Calculated properties

The Se_{O} defect in cubic perovskite KTaO3 (1 in 24) was studied in evGW@r²SCAN, where its calculated largest E_g near the Fermi energy equals 3.415 eV and its calculated gap between the highest occupied and lowest unoccupied levels equals 3.415 eV. Measurements on undoped KTaO3 (Pm-3m) find a band gap of 3.55 eV (295 K, spectroscopic ellipsometry). Within DD-RSH-CAM, Ga substituting for Ge in clinopyroxene CaZnGe2O6 (C2/c) (1 in 8) (remark: doubtful) is found to have a calculated largest E_g near the Fermi energy of 3.502 eV. Within DFT-HSE06, C substituting for N in CaHfN2 (R-3m) (1 in 14) is found to have a calculated largest E_g near the Fermi energy of 1.138 eV and a calculated gap between the highest occupied and lowest unoccupied levels of 0.000 eV. Within r²SCAN+rVV10, the Ti_{Mn} defect in MnPO4 (Pnma) (25% Ti) (remark: not the ground state) is found to have a calculated largest E_g near the Fermi energy of 0.532 eV and a calculated gap between the highest occupied and lowest unoccupied levels of 0.000 eV. Cd substituting for Na in NaBaGaF6 (P312) (1 in 6) was studied in GW (G0W0 from r²SCAN), where its calculated largest E_g near the Fermi energy equals 5.516 eV and its calculated gap between the highest occupied and lowest unoccupied levels equals 3.015 eV. Cu2CdGeSe2Te2 (C2) was studied in PBE0 (remark: doubtful), where its calculated largest E_g near the Fermi energy equals 1.370 eV. Within HSE06+D3(BJ), P substituting for S in In3Se2S (C2/m) (1 in 6) (remark: doubtful: the cells may differ in a second way, such as a distortion that only some of them made, so their differences needn't come from the stated change) is found to have a calculated largest E_g near the Fermi energy of 1.142 eV. Within DFT-HSE06, MgCd2ZnO4 (Cm) is found to have a calculated largest E_g near the Fermi energy of 1.982 eV and a calculated gap between the highest occupied and lowest unoccupied levels of 1.982 eV.